First-principles data

Within rSCAN, Cu3TaSe2S2 (space group Cmm2) (remark: doubtful: it includes the strain energy of another functional's geometry) is found to have a mixing energy relative to Cu₃TaS₄ and Cu₃TaSe₄ in the P-43m structure of -3.392 meV atom⁻¹.

Within PBEsol, the MoFe₂B₄ (001) surface (space group Immm) (18.8 Å film) is found to have a work function of 4.7 eV.

A nanosheet of TaWSe₄ (space group C2/m) (2 layers) was studied in LDA, where its work function equals 5.8 eV.

Within r2SCAN, a neutral Sr-site vacancy (VSr) (site 2 of 2) in Sr₃CuFe₂O₆ (space group P4/mmm) (48-atom cell) (remark: doubtful) is found to have a total spin moment per cell of 29.62 μB.

the Si₃CGe₂ (100) surface (space group I-4m2) (7.2 Å film) was studied in PBE, where its N(E) within ~0.2 eV of EF equals 0.230 states/eV per atom.

Within LDA, WMo₃Se₃S₃Te₂ (space group Pm) (remark: doubtful: it includes the strain energy of another functional's geometry) is found to have a mixing energy relative to WMo₃Se₆Te₂ and WMo₃S₆Te₂ in the Pm structure of -0.962 meV atom⁻¹.

Within r2SCAN, the full-Heusler LiPd₂Ge (110) surface (6.4 Å film) is found to have a theoretical band gap of 0.0 eV. In experiments on bulk LiPd2Ge (Fm-3m), the band gap is 0 eV (a metal, no gap).

Within PBE, the MgCoO₂ (100) surface (space group Pmn2₁) (6.6 Å film) (remark: not the ground state) is found to have an average nearest-neighbor distance of 1.895 Å, a separation of the film's two opposite outermost atomic planes of 4.862 Å and a shortest interatomic distance d_min of 1.829 Å.